r²SCAN+rVV10 gives WSSe (space group P-3m1) a theoretical electronic band gap of 1.04 eV. In the lab, WSSe (P3m1) shows an optical gap of 1.89 eV (film, 1 layer, 4 K, reflectance contrast and photoluminescence).
r²SCAN predicts that In2NP (space group P-6m2, no. 187) (remark: doubtful: it includes the strain energy of another functional's geometry) has an E_f of 0.49 eV atom⁻¹.
SCAN predicts that Zr6CN3 (space group R3) (-4.5% biaxial strain in the (0001) plane) has a density of states within about 0.2 eV of the Fermi energy of 0.607 states/eV per atom.
PBEsol gives Zr2Nb2Si3Ge (space group Pm) a volume per atom of 16.8 A^3/atom.
PBE gives LiPbAlP2 (space group Pmmm) (on the lattice of LiPbAlAs2) a density of states within about 0.2 eV of the Fermi energy of 0.528 states/eV per atom.
Stillinger-Weber (force field) predicts that ordered Hg0.5Zn0.5S (space group P63mc, no. 186) ([11-20] axis strained uniaxially by +0.8%) has an E_strain of 0.382 meV/atom and a σ_uniaxial (tensile > 0) of 0.685 GPa.
LDA predicts that ferruccite (sodium tetrafluoroborate) (space group Cmcm, no. 63) (under +2.4% shear between [010] and [001]) (remark: doubtful) has a hole effective mass (harmonic mean over directions) of 4.667 m₀.
PET-OMAD-S (machine-learned potential) predicts that ordered AlP0.25As0.75 (space group Pm, no. 6) has a bulk modulus B of 71 GPa.
revPBE gives a sheet of NbWTe4 (+3% uniaxial strain along a shortest lattice vector, other dimensions held) a work function of 4.83 eV.
PBEsol gives In2PAs (space group P-4m2) (+1.6% biaxial strain in the (110) plane, other dimensions held) a lowest q = 0 optical phonon frequency ν_opt (minus sign if imaginary) of 58.77 cm^-1.
LAK gives Cd5S4Se (space group R3m) a hole effective mass (harmonic mean over directions) of 0.464 m₀.
PBE gives H2InFeO4 (space group Pm) (remark: not the ground state; doubtful) an electron band mass of 3.50 m₀.
revPBE predicts that PdPt3Ge2Si2 (space group Pm) (-2.4% biaxial strain in the (001) plane) has a density of states within about 0.2 eV of the Fermi energy of 0.286 states/eV per atom.
revPBE predicts that a sheet of ordered GaSe0.5S0.5 (biaxial in-plane strain ε = -2%) has a theoretical electronic band gap of 2.36 eV.
EAM (force field) predicts that Mo2Ni (space group Fm-3m, no. 225) (remark: doubtful: the cell is unstable against strain in DFT) has a shear modulus (VRH average) of 36.30 GPa, an aggregate Young's modulus Y (VRH) of 100.6 GPa, an elastic stiffness coefficient c11 of 204.9 GPa, an elastic stiffness coefficient c12 of 118.6 GPa, an elastic stiffness coefficient c44 of 32.31 GPa and a Poisson's ratio ν_H in the Hill approximation of 0.386.
r²SCAN predicts that TaAl (space group Cmmm, no. 65) has a density of states within about 0.2 eV of the Fermi energy of 0.356 states/eV per atom, an average v_F of 6.114 10⁵ m/s, a shear modulus (VRH average) of 63.15 GPa, an aggregate Young's modulus Y (VRH) of 168.3 GPa, a Poisson's ratio ν_H in the Hill approximation of 0.333 and an isotropic aggregate V_P of 4.915 km s⁻¹.
PBE gives NbZr2Mo3N6 (space group P3m1, no. 156) an E_f of -0.74 eV atom⁻¹.
PET-MAD-S 1.6 (machine-learned potential) predicts that AgCuAl2 (space group Pmm2, no. 25) has a shear modulus (VRH average) of 41.70 GPa, an aggregate Young's modulus Y (VRH) of 109.7 GPa, a Poisson's ratio ν_H in the Hill approximation of 0.315, an isotropic aggregate V_P of 4.970 km s⁻¹, a transverse elastic wave velocity in the polycrystal of 2.584 km s⁻¹ and a Debye temperature (elastic) of 349.2 K.
r²SCAN+D4 predicts that CuS (space group P42/mmc) (+1.5% uniaxial strain along [110]) has a density of states within about 0.2 eV of the Fermi energy of 0.382 states/eV per atom, an average v_F of 6.337 10⁵ m/s, an E_strain of -0.042 meV/atom and a σ_uniaxial (tensile > 0) of -0.046 GPa.
HSE06+D4 predicts that ordered CaCl1.5Br0.5 (space group P-6m2, no. 187) has a theoretical direct band gap of 5.226 eV.
PET-OMAD-S+D3(BJ) (machine-learned potential) gives InGaAlSb3 (space group Cm, no. 8) a bulk modulus B of 52 GPa.
PBEsol gives VRuNb2O8 (space group Immm, no. 71) (under biaxial strain of -1% in the (001) plane) (remark: doubtful) a density of states within about 0.4 eV of the Fermi energy of 0.506 states/eV per atom, a near-E_F spin polarization of 54.39 %, a highest spin moment of any atom of 1.020 Bohr magnetons, an E_strain of 4.441 meV/atom and a mean biaxial stress (tension positive) of -6.135 GPa.
SevenNet-0 (machine-learned potential) predicts that ZrNb3O8 (space group P2/m) has a shear modulus (VRH average) of 56.70 GPa, an aggregate Young's modulus Y (VRH) of 155.6 GPa, a Poisson's ratio ν_H in the Hill approximation of 0.372, an isotropic aggregate V_P of 7.142 km s⁻¹, a transverse elastic wave velocity in the polycrystal of 3.220 km s⁻¹ and a Debye temperature (elastic) of 464.6 K.
PET-MAD-S 1.6 (machine-learned potential) gives ordered CdSe0.5Te0.5 (space group R3m, no. 160) an E_f of -0.66 eV atom⁻¹.